Computed values

## MnFeSSe, 2D form, uniaxial ΔL/L0 = +1.2% along the in-plane direction orthogonal to a shortest lattice vector
HSEsol results
remark: doubtful
total magnetic moment per atom: 0.2 μB per atom

## MnFe2Pd4Pt5 in Pmm2, uniaxial strain ∥ [010]: -1%
PBE results
total magnetic moment per atom: 1.1 μB per atom

## Eu4YGa15 in R-3m
PBE+U results
total magnetic moment per atom: 0.0 μB per atom

## IrRuCl6, 2D form, uniaxially strained by +1% along a shortest lattice vector
PBE results
total magnetic moment per atom: 0.1 μB per atom

## V4AlTe8 in F-43m
HSE06 results
total magnetic moment per atom: 0.5 μB per atom

## MoSeO4 in P2/m
MS2 results
total magnetic moment per atom: 0.0 μB per atom

## L10 FePt in P4/mmm, biaxially strained by -1% in the (001) plane
LDA results
total magnetic moment per atom: 1.5 μB per atom
measured: unstrained FePt (P4/mmm): net moment 1.7 μB/atom

## MnTe in I-4m2, at 6 GPa
r2SCAN results
total magnetic moment per atom: 0.0 μB per atom

## rokühnite (H4FeO2Cl2)
HSE06 results
total magnetic moment per atom: 0.4 μB per atom
measured: saturation moment per atom 0.4722 μB (in a saturating field, 4 K, static-field magnetization)

## YCo5 in P6/mmm, +1.5% biaxial strain in the (0001) plane
PBE results
total magnetic moment per atom: 1.2 μB per atom
measured: unstrained YCo5 (P6/mmm): saturation moment per atom 1.32 μB (0 K)

## B2 PdMn
LDA (VWN) results
remark: not the ground state
total magnetic moment per atom: 2.2 μB per atom

## Ba3Ni2O5F2 in I4/mmm
PBE+U results
total magnetic moment per atom: 0.2 μB per atom

## TaV2MoSe6 in R3
PBEsol results
remark: doubtful: the smearing may have much effect on the result
total magnetic moment per atom: 0.3 μB per atom

## Co2PtNi in Cmmm
r2SCAN+rVV10 results
total magnetic moment per atom: 1.2 μB per atom

## Cu2FeF6 in P42/mnm
PBE+U results
total magnetic moment per atom: 0.7 μB per atom

## Mn2As in P4/nmm, spins antiparallel between neighbouring (110) planes
PBEsol results
total magnetic moment per atom: 0.4 μB per atom

## WNb2Mo3Co7 in R3m, +1.5% biaxial strain in the (11-20) plane
r2SCAN results
total magnetic moment per atom: 0.9 μB per atom

## VCrCl6, 2D form, ε_biax = +0.75% in plane
PBEsol results
total magnetic moment per atom: 0.6 μB per atom

## KMnS2 in C2/c, uniaxial strain ∥ [100]: +0.8%
PBE results
total magnetic moment per atom: 0.5 μB per atom

## Fe2Ni in P-3m1, biaxially strained by +1% in the (0001) plane
PBE results
total magnetic moment per atom: 1.9 μB per atom

## FeNi in R-3m, at the lattice parameters of FePd
PBEsol results
total magnetic moment per atom: 1.8 μB per atom
measured: unstrained Fe0.5Ni0.5 (alloy, Fm-3m): saturation moment per atom 1.69 μB (experimental value quoted from Swartzendruber et al.)

## Cr3Co4CuO12 in Im-3
r2SCAN results
total magnetic moment per atom: 0.3 μB per atom

## GdPbBi in I41/amd
PBE+U results
total magnetic moment per atom: 0.0 μB per atom

## Ti6Mn2BC4 in R-3m
PBE results
total magnetic moment per atom: 0.4 μB per atom